2H-TaS2 in P63/mmc | PBE+D3(BJ) | heat of formation: -1.17 eV/atom [experimental value: formation enthalpy = -354 kJ/mol (powder, Kubaschewski's thermochemical tables)]
monoclinic GeSi$_2$N$_4$ in #9, substitutional vanadium impurity at the Si site (site 1 of 2), substituted fraction x = 1/8 | DFT (PBE) | lattice parameter a: 6.665 angstrom | lattice parameter b: 9.437 angstrom | unit-cell parameter c: 5.774 angstrom | mean dopant–neighbour distance over the 4 closest atoms: 1.875 angstrom | change in average atomic volume: 2.093 %
H2CdO2 in P-3m1, Ag substituting for Cd, under +1% of biaxial strain in the (0001) plane (on the ordered crystal's own axes), 1 in 6 | rev-vdW-DF2 | calculated maximum gap around the Fermi energy: 0.643 eV | calculated occupied-unoccupied gap: 0.410 eV [experimental value: H2CdO2 (P-3m1): band gap = 4.45 eV (nanostructure, 40 nm, optical absorption)]
WTe$_2$, substitutional Mo impurity at the W site in a sheet, substituted fraction x = 1/12 | DFT (PBEsol) (remark: doubtful) | substitution energy: -0.61 eV